DFT results

MgCu2AlSi3AsP8 (space group P-4, #81) was studied in DD-r2SCANH with spin-orbit coupling, where its calculated energy band gap equals 1.13 eV.

Within r2SCAN, YPt (space group P63/mmc, #194) is found to have a calculated energy band gap of 0.00 eV.

Within r2SCAN, the (111) surface of Ir6BeZnGa4 (space group P4mm) is found to have a surface formation energy of 1.96 J m⁻².

Within r2SCAN, Sc2MoC2Cl (space group P63/mmc) is found to have a total magnetic moment per atom of 0.00 Bohr magnetons per atom.

Within r2SCAN, MgCoAlO4 (space group P4122) is found to have an elastic shear modulus of 96 GPa and a Young's modulus of elasticity of 249 GPa.

Within HSE06, NaCuHgHfO4 (space group P2/m, #10) is found to have a calculated Eg (direct) of 3.25 eV and a theoretical density of 7.42 g/cm³.

A (110) slab of Ta2VO6 (space group P42/mnm, #136) was studied in r2SCAN, where its surface formation energy equals 1.15 J m⁻².

Within r2SCAN, a (10-13) slab of Ba2GaNbO6 (space group P63/mmc, #194) is found to have a surface formation energy of 1.22 J m⁻².

A (120) slab of LiMg2InTe4 (space group Pmn21, #31) was studied in r2SCAN+rVV10, where its surface formation energy equals 0.42 J m⁻².

La4LuON4 (space group C2/m, #12) was studied in r2SCAN+rVV10, where its total magnetic moment per atom equals 0.00 Bohr magnetons per atom.

Within r2SCAN, Mo2Ga2C (space group P63/mmc, #194) is found to have an atomic volume of 14.4 Å³/atom.

Within HSE06, TiO2 (space group I4/m) is found to have a calculated Eg (direct) of 3.98 eV. Experimentally, TiO2 (anatase, I41/amd) has a smallest direct gap of 3.98 eV (experiment quoted from earlier work).

A (001) slab of HfZr2Si4Se (space group I-4m2, #119) was studied in r2SCAN, where its surface formation energy equals 0.28 J m⁻².

K3TlTiO2F4 (space group I4mm, #107) was studied in r2SCAN+rVV10, where its E_f equals -2.86 eV atom⁻¹.

Within r2SCAN, KLu2CuS4 (space group Cmcm, #63) is found to have an elastic shear modulus of 38 GPa and a Young's modulus of elasticity of 94 GPa.

B2 RuSi was studied in r2SCAN, where its theoretical density equals 8.67 g/cm³, its atomization energy per atom equals 6.13 eV atom⁻¹ and its density of states at the Fermi level equals 0.12 per eV per atom. Experiment gives it a density of 8.5 g/cm³ (β, B2).